Simulation summary

Ga2Ge2O7 (Fd-3m) was studied in PBE, where its V/N equals 10.0 Å3/atom.

Within PBE, Cu5Co3 (P-6m2) (at 12 GPa) is found to have a V/N of 11.7 Å3/atom.

lanthanum titanium trioxide (P-3m1) (at p = 10 GPa) was studied in PBE, where its V/N equals 12.4 Å3/atom. Experiment gives LaTiO3 (Pm-3m) at ambient pressure a volume of 12.05 Å³/atom (diffraction).

SiC (Cm) was studied in PBE, where its V/N equals 10.7 Å3/atom. Experimentally, SiC (27-layer polytype, R3m) has a volume of 10.34 Å³/atom (diffraction).